Computed values

Calculations on orthorhombic ZrW2TiSi4 (#25) with r²SCAN yield a calculated band gap E_g of 0.00 eV.
With r²SCAN, we obtain for rhombohedral Sn3Ge3N8 (#146) an average volume per atom of 13.1 Å³ per atom.
Calculations on Cr2WMoN4 (P3m1) with PET-OMAD-S (machine-learned potential) yield an average volume per atom of 8.9 Å³ per atom.
When InGaSe2 (I4/mcm) is measured, a = 8.051, c = 6.317 Å (X-ray diffraction). Calculations on tetragonal InGaSe2 (#140) with LDA yield a lattice constant a of 7.796 Å, a lattice constant c of 6.213 Å, a density of 6.024 g/cm3 and an avg. NN distance r_NN of 2.593 Å.
Calculations on rhombohedral KYS2 (#166) (biaxially strained by +3% in the (0001) plane) with GGA-PBE yield a lowest optical phonon frequency at Γ (imaginary shown as negative) of 94.72 cm-1, an ε_∞ (isotropic average) of 4.712, a zero-frequency electronic refractive index (directional average) of 2.171 and an optical anisotropy Δn (n_e − n_o) of -0.302.
Calculations on orthorhombic CaCoOS (#63) with GGA-PBE yield an average volume per atom of 15.5 Å³ per atom.
When WO3 (P4/nmm) is measured, the volume is 13.83 Å³/atom (diffraction). Calculations on tetragonal WO3 (#129) with GGA-PBE yield an average volume per atom of 14.2 Å³ per atom.
With GGA-PBEsol, we obtain for orthorhombic Zn4SSe2Te (#25) (-2% [100] uniaxial strain) a distance from zinc to the furthest atom in its first coordination sphere of 2.570 Å and an average lateral strain of 0.584 %.
With PET-OMat-S (machine-learned potential), we obtain for trigonal Zn2SeTe (#156) a lowest optical phonon frequency at Γ (imaginary shown as negative) of 43.78 cm-1.
With BLYP, we obtain for L10 NiFe (P4/mmm) (+3% biaxial strain in the (100) plane) a lowest optical phonon frequency at Γ (imaginary shown as negative) of 151.8 cm-1.
With GGA-PBEsol, we obtain for tetragonal PbSnTi2O6 (#123) a reciprocal of the direction-averaged inverse hole effective mass of 0.340 m_e.
With r²SCAN, we obtain for trigonal TiTaN2 (#156) a DOS within ~0.2 eV of E_F of 0.688 states/eV per atom and an average Fermi velocity of 2.776 10⁵ m/s.